DFT results

1. kieserite-type FeSO4·H2O: optB88-vdW spin moment of Fe 3.33 μB
2. cohenite (Fe3C): r2SCAN+rVV10 spin moment of Fe 2.44 μB
3. beta-NaFeO2: RPBE spin moment of Fe 3.31 μB; vs experiment: ordered moment = 4.2 μB (β, for Fe, 290 K)
4. alpha-Fe: HSEsol spin moment of Fe 3.05 μB; vs experiment: ordered moment = 2.2 μB (for Fe, by neutron scattering)
5. Fe4O5 (space group #63): vdW-DF3-opt2 spin moment of Fe 3.37 μB, spin moment of O 0.07 μB
6. hematite (Fe2O3): vdW-DF2 spin moment of Fe 3.33 μB; vs experiment: ordered moment = 4.9 μB (α, for Fe)
7. 1T-FeI2: r2SCAN+D3 (remark: D3 may have made this false) spin moment of Fe 3.52 μB; vs experiment: ordered moment = 3.7 μB (for Fe)
8. RbFeMo2O8 (space group #164): PBE0 spin moment of Fe 4.09 μB; vs experiment: RbFeMo2O8 (P-3): ordered moment = 3.9 μB (for Fe)
9. α-BiFeO3: optB88-vdW spin moment of Fe 3.45 μB; vs experiment: ordered moment = 3.9 μB (for Fe, give or take 0.2, including the spin that spreads onto neighbouring oxygen, at 5 K, by inelastic neutron scattering, on a single crystal)
10. siderite (FeCO3) (space group R-3c): DFT (PBE) spin moment of Fe 3.37 μB; vs experiment: ordered moment = 5 μB (calcite type, for Fe, neutron diffraction)
11. BaFeF4 (space group #36): PBE0 spin moment of Fe 3.42 μB; vs experiment: ordered moment = 4.2 μB (for Fe)
12. magnetoplumbite-type SrFe12O19: DFT-LDA spin moment of Fe 2.87 μB, spin moment of O 0.08 μB